DFT results

Calculations on Pb substituting for In in InGaTe2 [R-3m] (1 in 7) with PBEsol yield a lattice constant a of 4.253 Å, a lattice constant c of 20.64 Å, a mean distance from the doped site to its 6 nearest neighbours of 3.126 Å and a change in volume per atom of 1.181 %.
With PBEsol, we obtain for F substituting for N in Ti2NBr [P-6m2] (under -1% of biaxial strain in the (0001) plane (on the ordered crystal's own axes), 1 in 9) a lattice constant a of 3.035 Å, a lattice constant c of 6.531 Å, a mean distance from the doped site to its 6 nearest neighbours of 2.316 Å and a change in volume per atom of 0.620 %.
With r²SCAN, we obtain for Cd₃S₂Se [P3̄m1] a lattice constant a of 3.911 Å and a lattice constant c of 9.581 Å.
With r2SCAN+rVV10, we obtain for an In-on-Nb substitution (site 2 of 2) in Nb₂WMoS₈ [Pmm2] (1 in 4) a lattice constant a of 3.285 Å, a lattice constant b of 12.26 Å, a lattice constant c of 5.691 Å, a mean distance from the doped site to its 6 nearest neighbours of 2.572 Å and a change in volume per atom of 2.828 %.
Calculations on a Sn-on-Sb substitution in Na3As-type Rb₃Sb (1 in 6) with PBEsol yield a lattice constant a of 6.308 Å, a lattice constant c of 11.27 Å, a mean distance from the doped site to its 11 nearest neighbours of 3.964 Å and a change in volume per atom of 1.907 %.
Calculations on zeta′-Au₅Sn with r²SCAN yield a lattice constant a of 5.134 Å and a lattice constant c of 14.53 Å. When it is measured, a = 5.092, c = 14.333 Å (diffraction).
Calculations on Lu2S3 [R-3c] with r²SCAN yield a lattice constant a of 6.715 Å, a lattice constant c of 18.19 Å, a density of 6.255 g/cm³, a mean distance to the nearest neighbour of 2.647 Å and a mean distance from S to its 4 nearest neighbours of 2.685 Å. Measurements on Lu2S3 (R-3c) find a = 6.722, c = 18.16 Å (ε, Al2O3 structure) and a density of 6.26 g/cm³ (rhombohedral, 298 K).
Calculations on a Ge-on-Ga substitution in In₃GaAs₂Sb₂ [P3m1] (1 in 4) with PBEsol yield a lattice constant a of 4.400 Å, a lattice constant c of 14.36 Å, a mean distance from the doped site to its 4 nearest neighbours of 2.621 Å and a change in volume per atom of 0.333 %.
With PBEsol, we obtain for a Ga-on-Si substitution in TaSiAs [P4/nmm] (1 in 8) a lattice constant a of 3.484 Å, a lattice constant c of 7.871 Å, a mean distance from the doped site to its 8 nearest neighbours of 2.577 Å and a change in volume per atom of 0.481 %.
With PBE, we obtain for MnVO₄ [Pmn2₁] a lattice constant a of 2.865 Å, a lattice constant b of 9.339 Å and a lattice constant c of 4.769 Å.
Calculations on ZnP₂ [P4₁2₁2] with PBEsol yield a lattice constant a of 5.027 Å, a lattice constant c of 18.37 Å, a density of 3.644 g/cm³, a mean distance to the nearest neighbour of 2.226 Å and a shortest distance between two atoms of 2.172 Å. Measurements on it find a = 5.073, c = 18.57 Å (quoted from Bodnar et al.) and a density of 3.51 g/cm³ (tetragonal).
Calculations on Ge₃Si₃N₈ [Pm] with r²SCAN yield a lattice constant a of 7.810 Å, a lattice constant b of 2.993 Å, a lattice constant c of 7.839 Å, a density of 4.328 g/cm³, a mean distance to the nearest neighbour of 1.765 Å and a β of the conventional cell of 119.9 °.
With PBE, we obtain for TiMo5 [P4/mmm] a lattice constant a of 3.157 Å, a lattice constant c of 9.523 Å, a density of 9.232 g/cm³, a mean distance to the nearest neighbour of 2.726 Å and a shortest distance between two atoms of 2.712 Å.
Calculations on a C-on-N substitution (site 3 of 3) in Y₂ScIn₃N₆ [C2] (5.56% C) with PBEsol yield a lattice constant a of 5.799 Å, a lattice constant b of 9.886 Å, a lattice constant c of 5.799 Å, a mean distance from the doped site to its 6 nearest neighbours of 2.370 Å and a change in volume per atom of 0.548 %.
With PBEsol, we obtain for a P-on-S substitution in KLuS₂ [C2/m] (under -1.5% of biaxial strain in the (10-10) plane, 1 in 18) a lattice constant a of 6.858 Å, a lattice constant b of 3.850 Å, a lattice constant c of 7.462 Å, a mean distance from the doped site to its 3 nearest neighbours of 2.703 Å and a change in volume per atom of 0.401 %.
With PBE, we obtain for a N-on-C substitution in HfMoC [P3m1] (1 in 9) a lattice constant a of 3.135 Å, a lattice constant c of 4.988 Å, a mean distance from the doped site to its 6 nearest neighbours of 2.197 Å and a change in volume per atom of -0.255 %.
Calculations on a Hg-on-Al substitution (next to 1 As and 3 P) in Al₂PAs [R3m] (under +4.5% of biaxial strain in the (0001) plane ({111} on the underlying cubic axes), 1 in 14) with PBEsol yield a lattice constant a of 4.119 Å, a lattice constant c of 18.87 Å, a mean distance from the doped site to its 4 nearest neighbours of 2.609 Å and a change in volume per atom of -0.061 %.
With PBEsol, we obtain for Ca4Te3Se [Pm-3m] a lattice constant a of 6.206 Å.
Calculations on Co₃NiSi₈ [Pmmm] with PBE yield a lattice constant a of 3.807 Å, a lattice constant b of 5.377 Å and a lattice constant c of 7.565 Å.
With PBE, we obtain for a S-on-O substitution in Y₂BiO₂ [I4/mmm] (25% S) a lattice constant a of 4.057 Å, a lattice constant c of 13.76 Å, a mean distance from the doped site to its 4 nearest neighbours of 2.504 Å and a change in volume per atom of 10.34 %.
With PBE+D3(BJ), we obtain for CuAl₂S₄ [R3m] a lattice constant a of 3.544 Å, a lattice constant c of 35.46 Å, a density of 3.173 g/cm³, a mean distance to the nearest neighbour of 2.265 Å and a mean spacing of the layers of 11.82 Å.
Calculations on HfSSe [Cm] with r2SCAN+D3(BJ) yield a lattice constant a of 13.66 Å, a lattice constant b of 3.683 Å, a lattice constant c of 12.74 Å, a density of 6.754 g/cm³, a mean distance to the nearest neighbour of 2.571 Å and a β of the conventional cell of 117.3 °.
With PBE, we obtain for Ir substituting for Rh in LiRhF6 [R-3] (1 in 4) a lattice constant a of 5.215 Å, a lattice constant c of 13.62 Å, a mean distance from the doped site to its 6 nearest neighbours of 1.907 Å and a change in volume per atom of 0.871 %.
With r²SCAN, we obtain for KMgNiO₆I [P312] a lattice constant a of 5.184 Å, a lattice constant c of 6.461 Å, a density of 3.810 g/cm³, a mean distance to the nearest neighbour of 2.024 Å and a shortest distance between two atoms of 1.893 Å.
With PBEsol, we obtain for GeSiC₂ [R3m] a lattice constant a of 3.155 Å, a lattice constant c of 15.46 Å, a density of 4.662 g/cm³, a mean distance to the nearest neighbour of 1.905 Å and a shortest distance between two atoms other than H of 1.877 Å.
Calculations on CdZnSeTe [R3m] with PBE yield a lattice constant a of 4.368 Å, a lattice constant c of 21.36 Å, a density of 5.425 g/cm³, a mean distance to the nearest neighbour of 2.578 Å and a shortest distance between two atoms of 2.479 Å.
Calculations on Li4Ag2PbBi [R3m] with PBEsol yield a lattice constant a of 4.711 Å, a lattice constant c of 23.21 Å, a density of 7.366 g/cm³, a mean distance to the nearest neighbour of 2.862 Å and a shortest distance between two atoms of 2.842 Å.
With PBE, we obtain for a Ge-on-Bi substitution in rhombohedral BiFeO₃ (1 in 6) a lattice constant a of 5.526 Å, a lattice constant c of 14.05 Å, a mean distance from the doped site to its 6 nearest neighbours of 1.999 Å and a change in volume per atom of -2.984 %.
With PBE, we obtain for a Mg-on-In substitution in InGaAsSb [R3m] (1 in 7) a lattice constant a of 4.330 Å, a lattice constant c of 21.92 Å, a mean distance from the doped site to its 4 nearest neighbours of 2.706 Å and a change in volume per atom of -1.364 %.
With PBE+D3(BJ), we obtain for InGaO₂ [R3m] a lattice constant a of 3.270 Å, a lattice constant c of 19.66 Å, a density of 5.925 g/cm³, a mean distance to the nearest neighbour of 2.043 Å and a mean spacing of the layers of 6.555 Å.
With PBEsol, we obtain for a Sn-on-Ga substitution (site 2 of 6) in Ga₆N₅As [P3m1] (16.7% Sn) a lattice constant a of 3.291 Å, a lattice constant c of 17.74 Å, a mean distance from the doped site to its 4 nearest neighbours of 2.348 Å and a change in volume per atom of 7.644 %.
Calculations on a Zr-on-Nb substitution in TiNbCo₄ [F4̄3m] (1 in 4) with PBEsol yield a lattice constant a of 6.631 Å, a mean distance from the doped site to its 16 nearest neighbours of 2.814 Å and a change in volume per atom of 0.938 %.